Simulation summary

monoclinic Ag₂CdSiSe₂S₂ (100) (C2, no. 5); r2SCAN+rVV10; E_surf: 0.41 J/m2
orthorhombic Zr₃PtC (120) (Pnma, no. 62); r2SCAN+rVV10; E_surf: 2.53 J/m2
triclinic CdMn₂₃F₄₈ (P1, no. 1); r2SCAN+U; largest atomic magnetic moment: 4.24 μ_B; saturation magnetisation μ_0M_s: 0.06 T; min(E_non-FM) − EFM: -17.2 meV per magnetic atom
Hf3Se (Cmcm), (130) surface; r2SCAN+rVV10; E_surf: 1.74 J/m2
tetragonal Er₂Mg₃Ru (P4/mmm, no. 123); r2SCAN+rVV10 (remark: 4f moments left out); total magnetic moment per atom: 0.00 μB per atom
tetragonal SmMnSi (001) (P4/nmm, no. 129); RPBE; adsorption energy of atomic nitrogen at the GGA-RPBE level: -0.83 eV
tetragonal cadmium diphosphide; revTPSS; computed Eg^dir: 1.65 eV; vs experimental value: band gap = 2.06 eV (single crystal, 300 K)
SrCa3La2Sb2O12 (P1), (010) surface; DFT (r2SCAN); E_surf: 1.21 J/m2
Ge3Si (P-4m2), temperature: 300, carriers: holes, doping: 19; DFT (r2SCAN); ratio of the maximum p-type power factor along the best axis to the worst-axis power factor at the same carrier concentration (AMSET, 300 K): 1.1; maximum p-type thermoelectric figure of merit at 300 K (assumed κL): 0.85; DP constant for holes: 3.1 eV; high-frequency dielectric constant ε∞ used in the AMSET calculation: 14.7; static dielectric constant used in AMSET: 14.7; input longitudinal modulus for the AMSET calculation: 157 GPa
cubic CaYIr₄ (F-43m, no. 216); DFT (r2SCAN); K0: 199 GPa
triclinic Fe₄Ti₂O₉ (001) (P-1, no. 2), on: anion; r2SCAN+U; E_ads(H) on an anion: -0.73 eV
ZrBeSi (P63/mmc), (0001) surface; RPBE; RPBE adsorption energy of CO: -2.79 eV
tetragonal CdIn₂SnAs₄ (I-42m, no. 121), Se(As); a hydrogen-like model (on r2SCAN's band mass) (remark: a hydrogen-like estimate); HSE06 donor ionization energy: 0.00 eV; depth of the deepest CTL from the closest band edge (HSE06 hybrid functional): 0.00 eV
monoclinic Sc₅Ge₂ (C2/c, no. 15); DFT (r2SCAN); ρ: 4.03 g/cm^3; formation energy ΔEcp relative to the most competing phases: 59 meV per atom; cohesive energy of the solid: 4.62 eV atom⁻¹; density of states at the Fermi level: 0.59 per eV per atom
tetragonal Ti₄TaN₄ (001) (I4/m, no. 87); DFT (r2SCAN) (remark: on (001), with the saddle 0.05 eV below the gas); dissociative adsorption barrier of gas-phase H₂O (r2SCAN): 0.00 eV
Rb16MnFe15F48 (Fmmm); r2SCAN+U; average volume per atom: 14.6 Å³ per atom
tetragonal Ag₃InGa₂Se₆ (I-4, no. 82); r2SCAN+rVV10; total magnetic moment per atom: 0.00 μB per atom
monoclinic Bi₃InS₆ (P2₁/m, no. 11); DFT (r2SCAN); computed energy gap: 1.71 eV
hexagonal NdZnGa (11-24) (P6₃mc, no. 186); DFT (r2SCAN); E_surf: 1.27 J/m2
CsEr6CI12 (R-3); DFT (r2SCAN) (remark: 4f moments left out); largest atomic magnetic moment: 0.19 μ_B; saturation magnetisation μ_0M_s: 0.00 T; min(E_non-FM) − EFM: -6 meV per magnetic atom
rhombohedral Cs₂Pd₂Au (R-3m, no. 166); r2SCAN+rVV10; ρ: 5.62 g/cm^3; formation energy ΔEcp relative to the most competing phases: 1 meV per atom; cohesive energy of the solid: 2.99 eV atom⁻¹; density of states at the Fermi level: 0.52 per eV per atom
orthorhombic CaCd₃O₄ (Cmmm, no. 65); DFT (r2SCAN); enthalpy of formation: -1.76 eV atom⁻¹
CuCr2Te4 (Fd-3m); DFT (r2SCAN); total magnetic moment per atom: 0.78 μB per atom; vs experimental value: saturation moment per atom = 0.704 μB (spinel, 4 K)
tetragonal KMgSb (P4/nmm, no. 129), V(Mg)⁰, Mg-rich limit; r2SCAN+rVV10; formation energy E_f: 2.99 eV